{"compound": "Sn4C3Ge", "space_group": "P-4m2", "method": "PBE+D3(BJ)", "DOS near EF (about ±0.2 eV) [states/eV per atom]": 0.127}
{"compound": "O6Pb2TaZr", "space_group": "P4/mmm", "system": "biaxially strained by -0.75% in the (001) plane", "method": "DFT (r2SCAN)", "DOS near EF (about ±0.2 eV) [states/eV per atom]": 0.440, "strain energy [meV atom⁻¹]": 2.104, "⟨σ∥⟩ (tension positive) [GPa]": -2.929}
{"compound": "Ag3Al", "space_group": "Fm-3m", "method": "PBE+SOC", "DOS near EF (about ±0.2 eV) [states/eV per atom]": 0.254, "Fermi-surface average of vF [10⁵ m/s]": 13.58}
{"compound": "BP2Sc", "space_group": "P-3m1", "method": "DFT (r2SCAN)", "DOS near EF (about ±0.2 eV) [states/eV per atom]": 0.238}
{"compound": "NbSi4Ti", "space_group": "F222", "system": "uniaxially strained by -1.6% along [100]", "method": "DFT (PBEsol)", "DOS near EF (about ±0.2 eV) [states/eV per atom]": 0.268, "strain energy [meV atom⁻¹]": 4.432, "stress along the uniaxial loading direction (positive for tension) [GPa]": -6.083}
{"compound": "hafnium mononitride", "space_group": "P63mc", "system": "at 5 gigapascals", "method": "DFT (PBEsol)", "DOS near EF (about ±0.2 eV) [states/eV per atom]": 0.673, "enthalpy relative to the P63/mmc phase [meV atom⁻¹]": 599.5}
{"compound": "Se4SnZr", "space_group": "C2/m", "system": "uniaxially strained by -1% along [001]", "method": "PBE+D3(BJ)", "remark": "doubtful", "DOS near EF (about ±0.2 eV) [states/eV per atom]": 0.234}
{"compound": "ReNiP", "space_group": "F-43m", "method": "DFT (PBEsol)", "DOS near EF (about ±0.2 eV) [states/eV per atom]": 1.039, "Fermi-surface average of vF [10⁵ m/s]": 2.142}
{"compound": "HfMoNb2Si4", "space_group": "Pmmm", "system": "at 10 gigapascals", "method": "PW91", "DOS near EF (about ±0.2 eV) [states/eV per atom]": 0.523}
{"compound": "Ru2TiW", "space_group": "P4/mmm", "system": "biaxially strained by -4.5% in the (001) plane", "method": "DFT (PBEsol)", "DOS near EF (about ±0.2 eV) [states/eV per atom]": 0.678, "Fermi-surface average of vF [10⁵ m/s]": 5.181}
{"compound": "Sb", "space_group": "Pm-3m", "method": "DFT (PBEsol)", "remark": "doubtful", "DOS near EF (about ±0.2 eV) [states/eV per atom]": 0.496}
{"compound": "nickel", "method": "LAK", "DOS near EF (about ±0.2 eV) [states/eV per atom]": 1.160, "Fermi-surface average of vF [10⁵ m/s]": 3.645, "spin polarization P close to the Fermi level [%]": -77.79, "highest spin moment of any atom [Bohr magnetons]": 0.849, "experimental value": "ordered moment 0.6 μB (for Ni, reduced to saturation at 0 K)"}